DFT results

CuCNS (space group P6₃mc, hexagonal) (-4.5% uniaxial deformation along [11-20], cell otherwise fixed) was studied in DD-r2SCANH, where its theoretical Eg^dir equals 4.210 eV. Experiment gives CuCNS (rhombohedral beta-CuCNS, R3m) a smallest direct gap of 3.84 eV (film, UV-vis absorption).
Within LDA, TiPt₂Al (space group Fm-3m, cubic) is found to have a near-Fermi-level density of states (DOS, window half-width ≈ 0.2 eV) of 0.851 states/eV per atom and a Fermi-surface average of vF of 3.868 10⁵ m/s.
Within r2SCAN+D3(BJ), BiIn₂YTe₆ (space group Cm, monoclinic) (in the BiIn₂SbTe₆ lattice) is found to have a theoretical band-gap energy of 0.42 eV.
La6CoSn2 (space group P-62m) (-0.75% biaxial strain in the (0001) plane) was studied in r2SCAN+rVV10, where its average volume per atom equals 30.0 Å3/atom.
CrFe2Si3 (space group Cmmm) was studied in LDA (remark: doubtful: it relaxed to a cell whose proportions differ from the given one's by over 8%), where its min. optical phonon freq. at Γ (imag. as negative) equals -137.4 cm⁻¹.
Within PET-OMat-S+D3(BJ) (machine-learned potential), C₆HF₅O (space group Cc, monoclinic) ([100] axis strained uniaxially by -2%) is found to have a strain energy of 0.121 meV/atom and a uniaxial normal stress (compression negative) of -0.173 GPa.
Within vdW-DF-C09, LaZrSbO₆ (space group P312, trigonal) is found to have a formation enthalpy of -2.78 eV per atom.
Within r²SCAN, FeCo₂Ga₄ (space group I4/mmm, tetragonal) ((001)-plane biaxial strain: +2.4%, cell clamped out of plane) (remark: doubtful) is found to have a near-Fermi-level density of states (DOS, window half-width ≈ 0.2 eV) of 0.309 states/eV per atom, a spin polarisation near the Fermi level of -66.85 % and a largest atomic spin magnetic moment of 2.007 Bohr magnetons.
Within r2SCAN+SOC, SrAg₄Zn (space group P-6m2, hexagonal) ((0001)-plane biaxial strain: +3%, cell clamped out of plane) is found to have a near-Fermi-level density of states (DOS, window half-width ≈ 0.2 eV) of 0.414 states/eV per atom, a strain energy of 15.67 meV/atom and a direction-averaged in-plane stress σip (positive for tension) of 3.642 GPa.
φ-AgIn₂ (space group I4/mcm, tetragonal) ([001] axis strained uniaxially by +0.75%) was studied in GGA-PBEsol, where its near-Fermi-level density of states (DOS, window half-width ≈ 0.2 eV) equals 0.385 states/eV per atom.
Cr2CoGe (space group P4/mmm) was studied in r²SCAN, where its min. optical phonon freq. at Γ (imag. as negative) equals 130.2 cm⁻¹.
SnGe₃C₂ (space group P3m1, trigonal) was studied in HSE06, where its near-Fermi-level density of states (DOS, window half-width ≈ 0.2 eV) equals 0.099 states/eV per atom.
Within PET-MAD-S 1.6 (machine-learned potential), AuCu₃Sn₄ (space group C2/m, monoclinic) (-2.4% equibiaxial strain in (100)) is found to have a strain energy of 10.88 meV/atom and a direction-averaged in-plane stress σip (positive for tension) of -3.664 GPa.
K3Rb3H4Br2 (space group C2) was studied in PET-MAD-S 1.6 (machine-learned potential) (remark: without LO-TO splitting), where its highest Γ-point phonon frequency equals 624 cm⁻¹.
Cd₆SiO₈ (space group Fm-3m, cubic) (external pressure of 2 GPa) was studied in GW (G₀W₀@r2SCAN), where its theoretical Eg^dir equals 1.123 eV.
Within MACE-MPA-0 (machine-learned potential), Co₂PtNi₈ (space group C2/m, monoclinic) is found to have a formation enthalpy of -0.03 eV per atom.
GaAlNBi (space group Pmn2₁, orthorhombic) was studied in optB88-vdW, where its average volume per atom equals 20.8 Å3/atom.
Ti₄GaC₃ MAX phase was studied in PET-OMAD-S (machine-learned potential), where its formation enthalpy equals -0.90 eV per atom.
Within OFR2, 1T-palladium diselenide (strained +3.6% in shear between [0001] and [1-100]) is found to have a near-Fermi-level density of states (DOS, window half-width ≈ 0.2 eV) of 0.397 states/eV per atom, a Fermi-surface average of vF of 5.347 10⁵ m/s, a strain energy of 1.675 meV/atom and a σ_shear of 0.789 GPa.
LaZn (space group Pm-3m, cubic) was studied in LDA, where its near-Fermi-level density of states (DOS, window half-width ≈ 0.2 eV) equals 0.980 states/eV per atom and its Fermi-surface average of vF equals 4.504 10⁵ m/s.
Within GGA-PBEsol, americium monoantimonide (space group R-3m, rhombohedral) is found to have a unit-cell parameter a of 4.392 angstrom, a ρ of 10.07 g/cc and an average nearest-neighbor distance of 3.110 angstrom.
Within HSE06+D3(BJ), Hf2Zr2NbS10 (space group P3m1) (+1% biaxial strain in the (0001) plane) is found to have a theoretical band-gap energy of 0.00 eV.
MnRh₂Ni₆ (space group C2/m, monoclinic) was studied in r²SCAN, where its near-Fermi-level density of states (DOS, window half-width ≈ 0.2 eV) equals 0.980 states/eV per atom, its spin polarisation near the Fermi level equals -48.62 % and its largest atomic spin magnetic moment equals 3.638 Bohr magnetons.
Within SevenNet-0 (machine-learned potential), Sr₆TaO₈ (space group Fm-3m, cubic) is found to have a formation enthalpy of -2.79 eV per atom.